Q: What does r²SCAN give for NiMoSb2 [P63/mmc]?
A: The ΔE_f is 0.00 eV per atom.

Q: What does r2SCAN+D4 give for AuNa₂K₃O₂Te [P4̄m2]?
A: The average volume per atom is 26.5 Å^3/atom.

Q: What does PET-OMat-S (machine-learned potential) give for the Co-Cu-Al compound CoCuAl₂ [I4/mmm]?
A: The ΔE_f is -0.39 eV per atom.

Task: estimate the HSE06 result for magnesium yttrium sulfide (MgY₂S₃) [P3̄m1].
Answer: calculated band gap 0.00 eV

Task: estimate the BLYP+D3(BJ) result for C2F4 [P21/c] (at 2 GPa).
Answer: average volume per atom 11.1 Å^3/atom

Task: estimate the HSE06 result for Sn₃SSe₂Te₃ [P3m1] (remark: doubtful: it includes the strain energy of another functional's geometry).
Answer: ΔE_f -0.20 eV per atom

Q: What does MACE-MPA-0+D3(BJ) (machine-learned potential) give for ScSeCl [Pmmn]?
A: The average volume per atom is 24.2 Å^3/atom.

Task: estimate the PBEsol result for ReCo2Ge [Fm-3m].
Answer: ΔE_f 0.23 eV per atom

Task: estimate the PBEsol result for the Mn-Nb compound MnNb₄ [C2/m].
Answer: average volume per atom 16.1 Å^3/atom

Q: What does r²SCAN give for C₁₆H₂₈N₂S₂Zn [C2] (remark: doubtful: it includes the strain energy of another functional's geometry)?
A: The ΔE_f is -0.17 eV per atom.

Task: estimate the EV93 result for barium uranium zinc oxide (Ba₂UZnO₆) [Fm3̄m] (+3% (001) biaxial strain).
Answer: average high-frequency dielectric constant 4.621 and direction-averaged n(0) 2.150

Q: What does rVV10 give for Cd₂Pb₄O₄BrCl₃ [P1] (+0.75% (010) biaxial strain)?
A: The effective mass of electrons is 0.50 m_0.

Q: What does r²SCAN give for GaP (gallium(III) phosphide) [Pa3̄]?
A: The isotropic shear modulus μ (Hill approximation) is 64.74 GPa, the Hill-averaged Young's modulus is 153.8 GPa, the single-crystal elastic constant C11 is 168.2 GPa, the single-crystal elastic constant C12 is 38.99 GPa and the single-crystal elastic constant C44 is 64.82 GPa.
Experiment gives GaP (F-43m) a shear modulus of 56.5 GPa and a Young's modulus of 142 GPa.

Q: What does TPSS give for vanadium platinum boride (V₂Pt₆B) [Fm3̄m]?
A: The net magnetization is 0.55 μ_B/atom.

Q: What does r²SCAN give for Nb3Si5C8 [P3m1] (at 6 GPa)?
A: The calculated band gap is 0.00 eV.

Q: What does LDA give for the Fe-Ir-Ga compound Fe₄IrGa₅ [P4/mmm]?
A: The average volume per atom is 11.7 Å^3/atom.

Task: estimate the r²SCAN result for strontium tin nickel fluoride (SrSn₂NiF₈) [P2/m] (remark: doubtful: it includes the strain energy of another functional's geometry).
Answer: ΔE_f -2.69 eV per atom

Task: estimate the TPSS result for the Ba-In compound Ba₅In [P4/mmm].
Answer: calculated band gap 0.00 eV

Task: estimate the r2SCAN+rVV10 result for 3R-copper indium oxide ([0001]–[112̄0] shear strain: +2.25%) (remark: doubtful).
Answer: directional harmonic mean hole mass ⟨1/m_h*⟩⁻¹ 3.117 m_0

Task: estimate the PET-OMat-S (machine-learned potential) result for the Nb-W-Al compound NbW₆Al [R3̄m].
Answer: single-crystal elastic constant C44 79.94 GPa, ν_H 0.336, polycrystalline longitudinal sound velocity 4.901 km/s, v_t (polycrystal) 2.433 km/s and Debye temperature from elastic wave velocities 321.0 K

Q: What does SOGGA give for the Nb-Mo-Pd compound Nb₆MoPd [I4/mmm] (under biaxial strain of -1.5% in the (110) plane, other dimensions fixed)?
A: The DOS within ~0.2 eV of E_F is 0.761 states/eV per atom.

Q: What does PBEsol give for ZnMg₃SeS₂Te [C2]?
A: The ΔE_f is -1.05 eV per atom.

Task: estimate the HSE06 result for CdLi₂GeS₃Te [Cm].
Answer: average nearest-neighbor distance at the 4-coordinate Li site 2.502 Å

Task: estimate the HSE06+D3(BJ) result for tantalum palladium sulfide (Ta₂PdS₆) [C2/m] (+3% (100) biaxial strain).
Answer: average volume per atom 19.0 Å^3/atom
Experiment gives unstrained Ta2PdS6 (C2/m) a volume of 19.25 Å³/atom (diffraction).

Q: What does PBEsol give for PdPtTe₃Se [P3m1]?
A: The single-crystal elastic constant C33 is 77.68 GPa, the single-crystal elastic constant C44 is 30.87 GPa, the ν_H is 0.297, the polycrystalline longitudinal sound velocity is 3.511 km/s, the v_t (polycrystal) is 1.886 km/s and the Debye temperature from elastic wave velocities is 220.9 K.

Task: estimate the r²SCAN result for LuHBrI [P3m1] (remark: doubtful: it includes the strain energy of another functional's geometry).
Answer: energy measured from that of the P3̄m1 ordering with an unlike-pair fraction of 10% 0.095 meV/atom

Q: What does MACE-MPA-0 (machine-learned potential) give for Ir6NiRu [Cmmm]?
A: The lowest q = 0 optical phonon frequency ν_opt (minus sign if imaginary) is 85.64 cm-1.

Q: What does r2SCAN+D3(BJ) give for C₄H₃Cl₂NS [P2₁/c] (at 3 GPa)?
A: The average volume per atom is 12.2 Å^3/atom.
In the lab, C4H3Cl2NS (P21/c) at ambient pressure shows a volume of 15.05 Å³/atom (293 K, diffraction).

Task: estimate the HSE06 result for the Ni-Ag-Cu compound Ni₄AgCu [Amm2] (remark: doubtful).
Answer: average volume per atom 13.1 Å^3/atom

Task: estimate the rev-vdW-DF2 result for GaB₃N₂Sb₂ [Pm].
Answer: DOS within ~0.2 eV of E_F 0.263 states/eV per atom

Q: What does r²SCAN give for the Co-Sn-Ni compound CoSnNi₆ [P4/mmm]?
A: The net magnetization is 0.57 μ_B/atom.

Q: What does r²SCAN give for the Co-Ir-Ag-Cu compound CoIrAgCu [Pmm2]?
A: The ΔE_f is 0.29 eV per atom.